First-principles data

formula, space group, case, functional, remark, result, measured
Co3GaMn5Nb3, P3m1, -, vdW-DF-cx, doubtful: it includes the strain energy of another functional's geometry, enthalpy of formation -0.2 eV atom⁻¹, -
AgO6OsTa, P312, "biaxial ε_∥ = -1%, (0001) plane", r²SCAN, -, length of lattice vector a 5.176 Å; lattice constant c 4.861 Å; ρ 8.468 g cm⁻³; mean distance to the closest neighbouring atom 1.994 Å; smallest first-neighbour distance of silver 2.338 Å; maximum first-shell Ag–neighbour separation r_max 2.338 Å, -
MgMoN2, P3m1, P3m1 order with 25% unlike pairs, LDA, doubtful: it includes the strain energy of another functional's geometry, enthalpy of formation -1.1 eV atom⁻¹, -
Co3Ru, P-6m2, -, WC, -, electronic DOS in a window of about ±0.2 eV centered on the Fermi energy 0.999 states/eV per atom; mean Fermi velocity ⟨v_F⟩ 3.460 10⁵ m/s; spin polarization around the Fermi energy -19.77 %; largest local magnetic moment (spin contribution) 1.600 μB, -
In7Pt3, Im-3m, -, r²SCAN, -, V/N 22 Å³/atom, "volume = 20.95 Å³/atom (293 K, diffraction)"
Ba4Pd4Li3CdZn4, R3m, -, BEEF-vdW, -, electronic DOS in a window of about ±0.4 eV centered on the Fermi energy 0.560 states/eV per atom, -
Co6IrPt, P4/mmm, -, SevenNet-l3i5 (machine-learned potential), -, "second-order elastic constant C44 161.6 GPa; Poisson's ratio (Hill) 0.297; speed of sound (longitudinal, polycrystalline) 5.189 km/s; polycrystalline transverse sound velocity 2.786 km/s; Θ_D (elastic) 407.6 K", -
MgAu2SiS4, I-42m, -, HSE06, -, CBM effective mass 0.20 m0, -
cubic Laves phase Ni2Sc, -, pressure: 2.5 GPa, r²SCAN, -, V/N 13 Å³/atom, Ni2Sc (Fd-3m) at ambient pressure: volume = 13.84 Å³/atom (diffraction)
Sc5In4Sn, P4/mmm, on the lattice of Sc5In4Ga, r²SCAN, -, electronic DOS in a window of about ±0.2 eV centered on the Fermi energy 0.957 states/eV per atom, -
As2C3Ta5, R-3m, -, HSE06, -, electronic DOS in a window of about ±0.2 eV centered on the Fermi energy 0.270 states/eV per atom, -
Be4Mg2SeTe5, Cm, -, PET-OMAD-S (machine-learned potential), without LO-TO splitting, highest phonon wavenumber at q = 0 (without LO–TO splitting) 492 cm^-1, -
MoPtS4, C2/m, -, r²SCAN, doubtful: it includes the strain energy of another functional's geometry, enthalpy of formation -0.4 eV atom⁻¹, -
As3GeInZn, Cm, "biaxial ε_∥ = -1.5%, (001) plane", GGA-PBEsol, -, V/N 24 Å³/atom, -
S4ScTa, P2/m, -, LDA, doubtful: it includes the strain energy of another functional's geometry, enthalpy of formation -1.4 eV atom⁻¹, -
Mn6InGa3Al2, Cm, -, PBEsol+SOC, -, net spin moment 1.2 μB per atom, -
LaLuO3, P3m1, "ε_[11-20] = -1.5%, uniaxial", GGA-PBEsol, -, strain averaged over the two transverse directions 0.798 %, -
Au2CoInPd, P3m1, -, r²SCAN, -, electronic DOS in a window of about ±0.4 eV centered on the Fermi energy 0.461 states/eV per atom; largest local magnetic moment (spin contribution) 2.097 μB, -
orthorhombic HgO, -, -, rev-vdW-DF2, -, harmonic mean of the directional hole effective masses 1.276 m0, -
CoTi8Zn3, P4/mmm, [110]–[001] shear strain: +1.5%, GGA-PBEsol, -, net spin moment 0.0 μB per atom, -
AsMn, Pnma, -, HSEsol, -, computed E_g 0.0 eV, "AsMn (P63/mmc): band gap = 0 eV (metallic, no gap)"
C7H11NO4, P21, -, r²SCAN+D3(BJ), -, length of lattice vector a 4.625 Å; b-axis length 14.47 Å; lattice constant c 5.446 Å; ρ 1.598 g cm⁻³; mean distance to the closest neighbouring atom 1.086 Å; lattice parameter β (conventional cell) 99.15 deg, -
CHgN2, P21/c, "biaxial ε_∥ = -0.5%, (001) plane", HSE06, -, strong-absorption edge at α = 10 × 10⁴ cm⁻¹ 4.101 eV; optical reflectance for 589 nm light 13.92 %; refractive index n (λ = 589 nm) 2.190; extinction coefficient k at 589 nm 0.000; refractive index n (λ = 193 nm) 2.119; extinction coefficient k at 193 nm 0.658, -
MgTe7Zn6, R3m, "biaxial ε_∥ = +2.25%, (11-20) plane", r²SCAN, -, V/N 30 Å³/atom, -
Ag2Al2Y, I4/mmm, -, PET-MAD-S 1.6 (machine-learned potential), -, second-order elastic constant C44 45.35 GPa; Poisson's ratio (Hill) 0.386, -
Au5Ag4, I4/mmm, -, r²SCAN, -, enthalpy of formation -0.1 eV atom⁻¹, -
BiCsS2, R3m, -, evGW0@PBEsol, -, computed E_g 2.0 eV, "BiCsS2 (β, CsSbS2 type, P21/c): band gap = 1.43 eV"
CdGaIrNi, F-43m, -, r²SCAN-L, -, enthalpy of formation -0.1 eV atom⁻¹, -
Co2Ni2RuSi10, R3m, -, r²SCAN+rVV10, -, electronic DOS in a window of about ±0.4 eV centered on the Fermi energy 0.253 states/eV per atom, -
Ga2N3Ti5, R-3m, pressure: 4 GPa, r²SCAN, -, relative volume variation -2.059 %, -
AgBaBi2Cu, P4/nmm, -, MS0, -, V/N 27 Å³/atom, -
Sr2S3, P-1, -, AM05, -, V/N 26 Å³/atom, -